According to optB86b-vdW, PbI<sub>4</sub> (lead(IV) iodide) (No. 121) has a volume per atom of 43.9 Å^3/atom.
At the r2SCAN+rVV10 level, MgPdCl5 (P-1) shows a volume per atom of 22.6 Å^3/atom.
According to r2SCAN+rVV10, BaPb<sub>2</sub>Sb<sub>2</sub> (No. 166) has a volume per atom of 36.3 Å^3/atom.
According to r2SCAN+rVV10, PtTe (No. 166) has a volume per atom of 23.1 Å^3/atom. As measured, PtTe (R-3m) has a volume of 22.65 Å³/atom (diffraction).
According to r2SCAN+rVV10, RbNbO2Cl2 (P21/m) has a volume per atom of 21.1 Å^3/atom.
At the r2SCAN+rVV10 level, AsRaS<sub>3</sub> (No. 12) shows a volume per atom of 27.9 Å^3/atom.
According to PBEsol, Ba<sub>2</sub>NaO (No. 140) has a volume per atom of 42.3 Å^3/atom.
At the r²SCAN level, FNaO<sub>2</sub>Se (No. 9) shows a volume per atom of 14.9 Å^3/atom.
At the r²SCAN level, CuBe2BS4 (P-421m) shows a volume per atom of 14.2 Å^3/atom.
According to r2SCAN+rVV10, KMgBr3 (Cmcm) has a volume per atom of 27.5 Å^3/atom.
At the HSE06 level, Cu2SiSe3 (Imm2) shows a volume per atom of 21.0 Å^3/atom.
According to r²SCAN, IrSbSe (No. 29) has a volume per atom of 20.1 Å^3/atom.
At the r²SCAN level, Ge<sub>3</sub>Na<sub>2</sub>P<sub>3</sub> (No. 12) shows a volume per atom of 22.6 Å^3/atom.
At the r²SCAN level, Ta2CrOs (Fm-3m) shows a volume per atom of 15.3 Å^3/atom.
At the r²SCAN level, Lu<sub>4</sub>OsRu (No. 97) shows a volume per atom of 22.4 Å^3/atom.
At the r²SCAN level, Li6AlSn (P4/mmm) shows a volume per atom of 17.4 Å^3/atom.
According to r²SCAN, Ge<sub>4</sub>Ir<sub>2</sub>S<sub>5</sub> (No. 36) has a volume per atom of 18.2 Å^3/atom.
According to r2SCAN+rVV10, Na2LiPr3Cl12 (P3) has a volume per atom of 23.1 Å^3/atom.
At the r2SCAN+rVV10 level, Sr2PI (R-3m) shows a volume per atom of 34.1 Å^3/atom.
According to HSE06, CdMgO<sub>6</sub>Sn<sub>2</sub> (No. 146) has a volume per atom of 11.8 Å^3/atom.
At the r2SCAN+rVV10 level, Br<sub>3</sub>NaRu (No. 148) shows a volume per atom of 24.3 Å^3/atom.
According to r²SCAN, HoIn<sub>2</sub>Li (No. 63) has a volume per atom of 22.8 Å^3/atom.
According to r2SCAN+rVV10, BCLi<sub>2</sub> (No. 166) has a volume per atom of 10.0 Å^3/atom.
According to r2SCAN+rVV10, As<sub>2</sub>CO<sub>5</sub> (No. 19) has a volume per atom of 15.9 Å^3/atom.